PBE+D3(BJ) predicts that Al2B2N2AsP in #187 (shear strain of +2.4% between the [11-20] and [0001] directions) has a min. optical phonon freq. at Γ (imag. as negative) of -101.2 cm⁻¹. GFN1-xTB (tight binding) predicts that the zirconium selenide ZrSe2 in #164 (remark: doubtful: it relaxed to a cell whose proportions differ from the given one's by over 8%) has a min. optical phonon freq. at Γ (imag. as negative) of 127.0 cm⁻¹. DFT-PBE predicts that Al2Cu intermetallic in #164 (under biaxial strain of +4.5% in the (11-20) plane, other dimensions fixed) has a min. optical phonon freq. at Γ (imag. as negative) of 120.9 cm⁻¹. DFT-PBEsol gives ordered InP0.5As0.5 in #115 (uniaxially strained by +2% along [001], zero transverse strain) a min. optical phonon freq. at Γ (imag. as negative) of 57.65 cm⁻¹. revPBE gives a sheet of molybdenum selenide MoSe2 (-0.5% in-plane biaxial strain) a min. optical phonon freq. at Γ (imag. as negative) of 155.0 cm⁻¹. MACE-MPA-0 (machine-learned potential) predicts that the nickel copper antimonide Ni3Cu3Sb2 in #115 has a min. optical phonon freq. at Γ (imag. as negative) of 69.82 cm⁻¹. PBE+D3(BJ)-ATM predicts that AlN in F-43m (+2% biaxial strain in the (111) plane) has a min. optical phonon freq. at Γ (imag. as negative) of 614.7 cm⁻¹. DFT-PBE predicts that Ta2PtCu intermetallic in #123 has a min. optical phonon freq. at Γ (imag. as negative) of 95.05 cm⁻¹. DFT (LDA) predicts that cubic AlLaO3 in #221 ((001) plane strained biaxially by +2.25%) has a min. optical phonon freq. at Γ (imag. as negative) of 129.0 cm⁻¹. PBE+D3(BJ) predicts that ordered AlSe0.5S0.5 in #160 has a min. optical phonon freq. at Γ (imag. as negative) of 73.44 cm⁻¹. DFT-PBE gives B4 MgO ((11-20) plane strained biaxially by +3%) a min. optical phonon freq. at Γ (imag. as negative) of 171.0 cm⁻¹ and a relative permittivity ε_r (electronic contribution, averaged over directions) of 3.060. When unstrained MgO (NaCl type, Fm-3m) is measured, the electronic permittivity is 3. DFT-PBEsol gives brizziite (NaSbO3) (under biaxial strain of +1% in the (0001) plane, other dimensions fixed) a min. optical phonon freq. at Γ (imag. as negative) of 148.5 cm⁻¹, a relative permittivity ε_r (electronic contribution, averaged over directions) of 3.341, a zero-frequency electronic refractive index (directional average) of 1.828 and an optical birefringence (extraordinary minus ordinary) of -0.239. In experiments on unstrained NaSbO3 (R-3), the refractive index is 1.75 (powder, commercial grade, about 95% pure) and the size of the birefringence is 0.21 (at 589 nm, optically negative, rotary compensator). PET-OMat-S (machine-learned potential) gives VPdNi in Imm2 a min. optical phonon freq. at Γ (imag. as negative) of 149.6 cm⁻¹. PET-OMat-S (machine-learned potential) predicts that Zr3TiSiAl3 in #6 has a min. optical phonon freq. at Γ (imag. as negative) of 71.31 cm⁻¹. MACE-MPA-0 (machine-learned potential) gives ordered ZnS0.75Te0.25 in #156 a min. optical phonon freq. at Γ (imag. as negative) of 37.79 cm⁻¹. DFT-PBEsol gives hcp Rh in P63/mmc a min. optical phonon freq. at Γ (imag. as negative) of 159.0 cm⁻¹. DFT-PBEsol predicts that HfSi3O8 in #65 has a min. optical phonon freq. at Γ (imag. as negative) of 55.68 cm⁻¹. DFT (r2SCAN) gives ZrTiCo2Sb2 in P-4m2 a min. optical phonon freq. at Γ (imag. as negative) of 107.5 cm⁻¹. DFT-PBEsol gives InGaPAs in P3m1 (-2.4% biaxial strain in the (0001) plane, other dimensions held) a min. optical phonon freq. at Γ (imag. as negative) of 40.68 cm⁻¹. PET-OMat-S (machine-learned potential) predicts that MnFeCo3Ni3 in Pmmm has a min. optical phonon freq. at Γ (imag. as negative) of 150.9 cm⁻¹. DFT-PBEsol predicts that ordered Sc0.5Al0.5N in #123 ((100) plane strained biaxially by +1.6%) has a min. optical phonon freq. at Γ (imag. as negative) of 90.61 cm⁻¹. revPBE predicts that L12 SnPd3 has a min. optical phonon freq. at Γ (imag. as negative) of 96.62 cm⁻¹. SevenNet-0 (machine-learned potential) gives Pb3MnSe2Te2 in #6 (remark: not the ground state) a min. optical phonon freq. at Γ (imag. as negative) of 20.67 cm⁻¹. DFT-PBEsol gives GaBP2 in R3m a min. optical phonon freq. at Γ (imag. as negative) of 123.7 cm⁻¹. PET-MAD-S 1.6+D3(BJ) (machine-learned potential) gives a sheet of platinum sulfide PtS2 (+2.4% in-plane biaxial strain) a min. optical phonon freq. at Γ (imag. as negative) of 281.9 cm⁻¹. DFT-PBE gives ScNaPBr in #160 a min. optical phonon freq. at Γ (imag. as negative) of 68.80 cm⁻¹, a relative permittivity ε_r (electronic contribution, averaged over directions) of 6.536, a zero-frequency electronic refractive index (directional average) of 2.557 and an optical birefringence (extraordinary minus ordinary) of -0.587. PET-OMat-S (machine-learned potential) gives beta-Sn3N4 in P63/m a min. optical phonon freq. at Γ (imag. as negative) of -150.0 cm⁻¹. DFT-PBE gives 2H-Ag a min. optical phonon freq. at Γ (imag. as negative) of 65.30 cm⁻¹. PET-OMAD-S (machine-learned potential) gives a sheet of ordered Ge0.5Sn0.5Se2 (+1.6% in-plane biaxial strain) a min. optical phonon freq. at Γ (imag. as negative) of 62.55 cm⁻¹. SevenNet-0+D3(BJ) (machine-learned potential) predicts that the gadolinium aluminum oxide GdAlO3 in #156 has a min. optical phonon freq. at Γ (imag. as negative) of 131.0 cm⁻¹. DFT-PBEsol gives rutile SnO2 in #136 (remark: doubtful) a min. optical phonon freq. at Γ (imag. as negative) of 103.0 cm⁻¹, a relative permittivity ε_r (electronic contribution, averaged over directions) of 4.654 and a zero-frequency electronic refractive index (directional average) of 2.157. Measurements on it find an electronic permittivity of 4 (rutile, directional average) and a refractive index of 2 (at 589 nm). PET-OMat-S (machine-learned potential) gives α-Mg3Sb2 (-1.6% axial strain in the [0001] direction) a min. optical phonon freq. at Γ (imag. as negative) of 66.83 cm⁻¹.